Within PBEsol, the Nb-W-Ta-Mo compound Nb3W6Ta2Mo in Immm is found to have a calculated Eg of 0.0 eV.
Within HSE06+D3(BJ), a freestanding sheet of scandium chloride ScCl in R-3m (1L) is found to have a calculated Eg of 0.0 eV.
The (001) facet of barium iridium oxide BaIrO5 in P-1 (13.2 Å slab) was studied in MS-PBEl, where its calculated Eg equals 0.0 eV.
Experiment gives Sc2S3 (Fddd) a band gap of 2.8 eV. the scandium sulfide Sc2S3 in P-3m1 was studied in evGW0@r²SCAN, where its calculated Eg equals 3.3 eV.
SnGe3C4 in Cm was studied in r2SCAN, where its calculated Eg equals 0.4 eV.
Within TM, the (010) facet of Cd2HgSeTe2 in Cmc21 (3.9 Å slab) is found to have a calculated Eg of 1.6 eV.
In experiments on bulk ReO3 (phase not stated), the band gap is 0 eV (metallic, no gap). Within HSE06, the (10-10) facet of rhenium oxide ReO3 in P6/mmm (9.3 Å slab) is found to have a calculated Eg of 0.0 eV.
Within HSE06, the (110) facet of Ta-Nb-Cr-Fe compound TaNbCrFe in P4mm (4.3 Å slab) is found to have a calculated Eg of 0.0 eV.
The (110) facet of Sc-Rh-Ga compound Sc5RhGa4 in P4/mmm (9.3 Å slab) was studied in HSE06, where its calculated Eg equals 0.0 eV.
The (100) facet of In-Sn compound In8Sn3 in C2/m (5.1 Å slab) was studied in r2SCAN, where its calculated Eg equals 0.0 eV.
Within HSEsol, the (110) facet of copper tin sulfide Cu2SnS3 in Cmc21 (11.4 Å slab) is found to have a calculated Eg of 1.2 eV.
Within HSEsol+SOC, the (11-20) surface of InAl3N4 in R3m (4.8 Å film) is found to have a calculated Eg of 2.0 eV.
TiAl2 in P63/mmc was studied in HSEsol, where its calculated Eg equals 0.0 eV.
YNi6Ge6 in P6/mmm was studied in r2SCAN, where its calculated Eg equals 0.0 eV.
Within HSE06, VPd5 in Cmmm is found to have a calculated Eg of 0.0 eV.
HfPt7 in I4/mmm was studied in r2SCAN, where its calculated Eg equals 0.0 eV.
TiHfZrTaSe8 in P2/m was studied in HSE06+D3(BJ), where its calculated Eg equals 0.0 eV.
Within PBEsol, the Sr-Cu-Ga compound SrCuGa6 in P4/mmm is found to have a calculated Eg of 0.0 eV.
The (110) surface of CoCu3Al4 in P4/mmm (10.3 Å film) was studied in HSE06, where its calculated Eg equals 0.0 eV.
Within HSE06, the (010) facet of La-Co-Zn compound LaCo2Zn5 in Immm (3.6 Å slab) is found to have a calculated Eg of 0.0 eV.
Within HSE06, the (100) surface of Rh3In in Pmmn (4.5 Å film) is found to have a calculated Eg of 0.0 eV.
Sr4Pd3Au5Sn2Ge6 in Fmm2 was studied in HSE06, where its calculated Eg equals 0.0 eV.
Experiment gives bulk FeAs (Pnma) a band gap of 0 eV (metallic, no gap). Within HSE06, the (001) facet of MnP-type FeAs (5.9 Å slab) (remark: not the ground state) is found to have a calculated Eg of 0.0 eV.
The (100) facet of Ba-Zn-Bi compound BaZn2Bi2 in I4/mmm (7.5 Å slab) was studied in HSE06, where its calculated Eg equals 0.0 eV.
NiAuSn6 in C2/m was studied in HSEsol, where its calculated Eg equals 0.0 eV.
Within r2SCAN, HgInPSe in R3m is found to have a calculated Eg of 0.2 eV.
Within HISS, the Co-Pt-Ni compound CoPt2Ni4 in C2/m is found to have a calculated Eg of 0.0 eV.
The (101) facet of Nb-Au compound NbAu4 in I4/mmm (5.7 Å slab) was studied in HSE06, where its calculated Eg equals 0.0 eV.
The (0001) facet of Rh-Cu compound RhCu2 in P-3m1 (12.5 Å slab) was studied in HSE12s, where its calculated Eg equals 0.0 eV.
A thin (001)-oriented layer of La-Au-Ag compound La2Au4Ag3 (about 7 Å thick, orientation given in the ordered crystal's axes, with copper in place of the outermost gold) was studied in PBEsol, where its calculated Eg equals 0.0 eV.
The (10-10) facet of La-Ag-Sn compound LaAg2Sn in P63/mmc (12.4 Å slab) was studied in r2SCAN, where its calculated Eg equals 0.0 eV.
Within GW (G0W0@r²SCAN), AlGa3Te10 in Cm is found to have a calculated Eg of 1.4 eV.